First-principles data

YAlO2S (space group P4mm, no. 99), -3.6% biaxial strain in the (001) plane
functional: DFT-PBEsol
computed Eg (direct): 3.267 eV

alpha-gallium oxide (space group R-3c, no. 167), -2.4% biaxial strain in the (10-10) plane
functional: hybrid DFT (HSE06)
computed Eg (direct): 5.038 eV
strain energy: 14.51 meV per atom
avg. in-plane stress (+ = tension): -9.940 GPa
experiment: unstrained Ga2O3 (corundum, R-3c): smallest direct gap 5.32 eV

AlN (space group Fm-3m), +1.5% uniaxial strain along [001], other dimensions held
functional: hybrid DFT (HSE06)
computed Eg (direct): 7.042 eV
hole eff. mass (directional harmonic avg.): 0.589 m₀
strain energy: 2.520 meV per atom
uniaxial stress (tension positive): 6.523 GPa
experiment: AlN (F-43m): smallest direct gap 5.93 eV (film, spectroscopic ellipsometry)

CaN6 (space group P21/m)
functional: vdW-DF3-opt2
computed Eg (direct): 3.669 eV

tetraphosphorus nonasulfide (space group P2_1/c, no. 14), +2% uniaxial strain along [100]
functional: HSE06+D3(BJ)
computed Eg (direct): 3.542 eV

Al2SSeTe (space group Cm, no. 8), on the lattice of Ga2SSeTe
functional: vdW-DF2
computed Eg (direct): 1.105 eV

Ca2CdTe3 (space group Immm, no. 71)
functional: DFT (r2SCAN)
computed Eg (direct): 1.618 eV

Sr3Sb2O4Te2 (space group R-3m, no. 166)
functional: TASK
computed Eg (direct): 2.375 eV

ScSb3Se4Te2, two-dimensional structure
functional: hybrid DFT (HSE06)
computed Eg (direct): 1.609 eV

Sc6S2Se2Te5 (space group C2/m), at 1.5 GPa
functional: M08-SO
computed Eg (direct): 3.600 eV

C16H16N2O4 (space group P-1, no. 2)
functional: DFT (LDA)
computed Eg (direct): 2.943 eV

SnPt3S4Se4 (space group P3m1, no. 156), at 1 GPa
functional: HSE06+D3(BJ)
computed Eg (direct): 1.205 eV

Cd6S5Te (space group R3, no. 146)
functional: M06-SX
computed Eg (direct): 1.934 eV

Sr2Ca2SbBiO (space group I4mm, no. 107)
functional: DFT (LDA)
computed Eg (direct): 0.968 eV

Cu4Zr2Te5S (space group Cm, no. 8), +1.5% biaxial strain in the (001) plane
functional: hybrid DFT (HSE06)
computed Eg (direct): 1.023 eV
strain energy: 2.772 meV per atom
avg. in-plane stress (+ = tension): 1.380 GPa

C6H6O4 (space group P2_1, no. 4), at 4 GPa
functional: MVS
computed Eg (direct): 3.531 eV

C10H8 (space group P21/c), at 1 GPa
functional: r2SCAN+D3(BJ)
computed Eg (direct): 3.234 eV
experiment: C10H8 (P21/c) at ambient pressure: band gap 5.5 eV (upper end of the quoted range of measured gaps)

Po2As2Se (space group R-3m)
functional: HSE06+D3(BJ)
computed Eg (direct): 0.249 eV

NaSrSnNbO6 (space group F-43m)
functional: DD-PBE0
computed Eg (direct): 5.586 eV

beta-indium monoselenide, at 1 GPa
functional: HSE06+D3
computed Eg (direct): 1.247 eV
experiment: InSe (P63/mmc) at ambient pressure: band gap 1.34 eV (single crystal, 17 K, optical absorption edge)

scandium dioxide (space group C2/m, no. 12), -2.4% biaxial strain in the (001) plane
functional: TASK
computed Eg (direct): 4.582 eV

C5H3I2N (space group Fmm2), at 1 GPa
functional: rVV10
computed Eg (direct): 3.036 eV

Ag2InBiI6 (space group R3), on the lattice of K2InBiI6
functional: hybrid DFT (HSE06)
computed Eg (direct): 2.622 eV
hole eff. mass (directional harmonic avg.): 0.597 m₀

HfO2 (space group Pbcn), -1.5% uniaxial strain along [001]
functional: hybrid DFT (HSE06)
computed Eg (direct): 6.455 eV
strain energy: 2.167 meV per atom
uniaxial stress (tension positive): -3.585 GPa
experiment: unstrained HfO2 (phase not stated): smallest direct gap 5.9 eV